First-principles data

Compound & Symmetry & Case & Method & Remark & Result & experimental value \\
\hline
trigonal ordered ZnS0.5Se0.5 & P3m1, trigonal & - & GGA-PBEsol & - & E_form -0.7 eV per atom & - \\
Nb3Mo3Co7 & R3m & +1% uniaxial strain along [0001] & r²SCAN & - & cell volume per atom 13 Å^3/atom & - \\
orthorhombic BVSe4 & Cmmm, orthorhombic & pressurized to 15 GPa & GGA-PBEsol & - & magnetization M 0.1 Bohr magnetons per atom & - \\
rhombohedral ordered Cd0.25Zn0.75S0.25Se0.75 & R3m, rhombohedral & -1% [1-100] uniaxial strain & Stillinger-Weber (force field) & - & strain energy per atom 0.717 meV atom⁻¹; uniaxial stress (+ tensile, − compressive) -0.980 GPa & - \\
hexagonal GeTe & P6_3mc, hexagonal & - & r²SCAN+rVV10 & - & mass density 4.961 g/cm^3; average nearest-neighbor distance 2.779 Å; a 5.032 Å; c lattice constant 6.113 Å; d_min(Ge–any atom) 2.779 Å & GeTe (R3m): density = 6.14 g/cm³ \\
CaCu5-type LaCo5 & P6/mmm, hexagonal & under biaxial strain of -1.2% in the (11-20) plane & GGA-PBEsol & - & magnetization M 1.1 Bohr magnetons per atom & unstrained LaCo5 (CaCu5 type, P6/mmm): saturation moment per atom = 1.18 μB \\
tetragonal HfTaPtZn & P4mm, tetragonal & - & GGA-PBEsol & - & average DOS within approximately ±0.2 eV of the Fermi level 0.890 states/eV per atom; mean Fermi speed 3.750 10⁵ m/s & - \\
SbTaS4 & Cm & at 3 GPa & PBE+D3(BJ) & - & cell volume per atom 20 Å^3/atom & - \\
monoclinic ordered Sn0.25Ge0.125Si0.625 & Pm, monoclinic & under biaxial strain of +4.5% in the (100) plane, other dimensions fixed & SevenNet-l3i5 (machine-learned potential) & - & strain energy per atom 45.81 meV atom⁻¹; average in-plane stress (σ_xx + σ_yy)/2 (tensile > 0) 6.169 GPa & - \\
rhombohedral Pb3LaTa3O12 & R3m, rhombohedral & - & AM05 & - & calculated bandgap energy 3.0 eV & - \\
tetragonal Cs2SnClI5 & I4mm, tetragonal & - & revPBE & - & E_form -1.1 eV per atom & - \\
orthorhombic Ni3Fe & Pmmn, orthorhombic & [100]–[001] shear strain: +4.5% & GGA-PBE & - & magnetization M 1.1 Bohr magnetons per atom & unstrained Fe0.25Ni0.75 (Pm-3m): saturation moment per atom = 1.22 μB (single crystal, 300 K, atomically ordered, volume magnetization) \\
tetragonal In3PAs2 & I-4m2, tetragonal & - & MACE-MPA-0 (machine-learned potential) & without LO-TO splitting & top zone-centre optical mode 293 cm^-1 & - \\
tetragonal ScAsO4 & I-4, tetragonal & constrained to the ScPO4 lattice & GGA-PBEsol & without LO-TO splitting & top zone-centre optical mode 940 cm^-1 & - \\
LiHgB2Si2 & P-3m1 & at 3 GPa & revPBE & - & calculated bandgap energy 0.0 eV & - \\
orthorhombic NaLaHf2O6 & Amm2, orthorhombic & initial symmetry: Cm (No. 8) & GGA-PBEsol & doubtful: it includes the strain energy of another functional's geometry & E_form -3.4 eV per atom & - \\
orthorhombic ordered SnS0.5Se0.5 & Pmm2, orthorhombic & - & GGA-PBE & - & cell volume per atom 27 Å^3/atom & - \\
tetragonal YGaN2 & P-4m2, tetragonal & - & PET-MAD-S 1.6 (machine-learned potential) & - & cell volume per atom 15 Å^3/atom & - \\
trigonal TiSn2Te6 & P-3m1, trigonal & - & optB88-vdW & - & cell volume per atom 32 Å^3/atom & - \\
monoclinic ThTi2O6 & C2/c, monoclinic & - & r²SCAN & without LO-TO splitting & top zone-centre optical mode 733 cm^-1 & ThTi2O6 (brannerite (monoclinic), C2/m): highest zone-centre phonon = 765 cm⁻¹ (ceramic, Raman spectroscopy) \\
W3S4Se2 & - & sheet & GGA-PBEsol & doubtful & ionization energy 5.3 eV & - \\
hexagonal ordered Si0.5Sn0.5 & P6_3mc, hexagonal & under biaxial strain of +1% in the (0001) plane, other dimensions fixed & TPSS & - & wavenumber of the lowest-lying optical phonon at the Brillouin zone centre (negative if imaginary) 44.47 cm^-1 & - \\
CrSBr & - & sheet & MS2 & - & largest atomic spin magnetic moment 2.753 μ_B & - \\
tetragonal CoNiAl2 & P4/mmm, tetragonal & - & r²SCAN & doubtful: it includes the strain energy of another functional's geometry & E_form -0.6 eV per atom & - \\